TaNi$_{2}$ in Fd$\bar{3}$m, #227 / hybrid DFT (HSE06) / calculated band gap E$_{g}$ 0.0 eV
CuCoF4 in Immm / DFT-LDA / magnetic moment per atom 0.0 μ_B/atom
RaCd$_{2}$P$_{2}$ in P$\bar{3}$m1, #164 / DFT (r2SCAN) / conduction-band effective mass 0.10 m_e
cinnabar (HgS) in P3221, +0.75% biaxial strain in the (11-20) plane / DFT-LDA / calculated band gap E$_{g}$ 1.5 eV [expt.: unstrained HgS (α, P3121): band gap 2.03 eV (direct)]
Co$_{2}$V$_{2}$Se$_{3}$S$_{3}$ in Pm, #6 / DFT-LDA / D(E) averaged from about 0.2 eV below to about 0.2 eV above E$_{F}$ 0.600 states/eV per atom
La$_{2}$Ni$_{4}$CoSi$_{3}$ in P$\bar{4}$m2, #115, [100]–[001] shear strain: +3.6% / DFT (r2SCAN) / magnetic moment per atom 0.2 μ_B/atom
Ti$_{3}$SbO$_{2}$ in P$\bar{3}$m1, #164, P = 3 GPa / LDA+U / D(E) averaged from about 0.2 eV below to about 0.2 eV above E$_{F}$ 0.796 states/eV per atom
Fe$_{2}$Pt$_{2}$Ni$_{3}$ in Cmmm, #65 / DFT (PBEsol) / magnetic moment per atom 1.1 μ_B/atom
Cu2BiAlSe4 in I-42m, on the lattice of Cu2TlAlSe4 / DFT (PBEsol) (remark: doubtful: the gap is so narrow that the bands may be inverted) / hole effective mass m$_{h}$* harmonically averaged over directions 0.480 m_e
Ag$_{2}$CdZn$_{3}$Ga$_{2}$S$_{8}$ in P1, #1, P = 8 GPa / DFT (PBEsol) / calculated band gap E$_{g}$ 1.7 eV
potassium hexafluoroosmate(V) in R$\bar{3}$, #148 / vdW-DF-cx / maximum atom-resolved spin moment 2.012 μ_B
Zr$_{3}$Ti$_{2}$Se$_{10}$ in C2/m, #12 / rev-vdW-DF2 / E$_{form}$ -1.3 eV/atom
Nb5Pb in Cmmm / DFT (PBEsol) / D(E) averaged from about 0.2 eV below to about 0.2 eV above E$_{F}$ 0.837 states/eV per atom
AuAlTiSe$_{4}$ in I$\bar{4}$, #82 / DFT-LDA / hole effective mass m$_{h}$* harmonically averaged over directions 0.549 m_e / median energy of optical excitations 2.675 eV
ZnSiO3 in Amm2 / DFT (PBEsol) (remark: doubtful) / hole effective mass m$_{h}$* harmonically averaged over directions 1.817 m_e
CsK$_{3}$S$_{2}$ in I$\bar{4}$2d, #122 / hybrid DFT (HSE06) / energy relative to the P$\bar{4}$m2 ordering -3.947 meV per atom
lanthanum sulfofluoride in P6$_{3}$/mmc, #194 / DFT (r2SCAN) / atomic volume 20 Å^3/atom [expt.: LaSF (P4/nmm): volume 19.09 Å³/atom (diffraction)]
C$_{2}$HgN$_{2}$ in I$\bar{4}$2d, #122, [110]–[001] shear strain: +4.5% / HSE06+D3 / calculated band gap E$_{g}$ 6.3 eV
SrLa$_{2}$SnO$_{6}$ in R3, #146 / MACE-MPA-0 (machine-learned potential) / stiffness matrix element C44 42.92 GPa / Hill-averaged Poisson ratio 0.313 / longitudinal wave speed c$_{L}$ in a polycrystal 5.170 km s⁻¹ / speed of sound (shear waves, polycrystal) 2.698 km s⁻¹ / θ$_{D}$^el 354.5 K
PdPtCu$_{4}$Zn$_{6}$ in I4/mmm, #139 / DFT (r2SCAN) / E$_{form}$ -0.3 eV/atom
Co$_{2}$Pt$_{5}$Ni$_{5}$ in C2/m, #12 / optPBE-vdW / magnetic moment per atom 0.7 μ_B/atom
In8N4P2SbAs in Cm / hybrid DFT (HSE06) / D(E) averaged from about 0.4 eV below to about 0.4 eV above E$_{F}$ 0.092 states/eV per atom
TaNbVN$_{3}$ in P3m1, #156, +0.5% (0001) biaxial strain / SCAN / D(E) averaged from about 0.2 eV below to about 0.2 eV above E$_{F}$ 0.094 states/eV per atom
Hf$_{6}$NiPt in Pm$\bar{3}$, #200, in the Nb$_{6}$NiPt lattice / DFT (r2SCAN) / D(E) averaged from about 0.2 eV below to about 0.2 eV above E$_{F}$ 0.913 states/eV per atom